1. CuPrS₂ (P2₁/c): DD-r²SCANH (remark: 4f levels left out) computed Eg 2.10 eV
2. orthorhombic SrPbO3 (Pnma): DFT-HSE06 computed minimum direct band gap 1.42 eV, bandgap calculated with spin–orbit coupling (SOC) 1.40 eV [lab value: band gap 1.76 eV (optical)]
3. cubic SrHfO3 (Pm-3m), neutral O vacancy: DFT-r2SCAN change in net spin moment caused by a single vacancy 0.00 μB
4. SrPdCu (Pnma), neutral Cu vacancy: DFT-r2SCAN change in net spin moment caused by a single vacancy 0.00 μB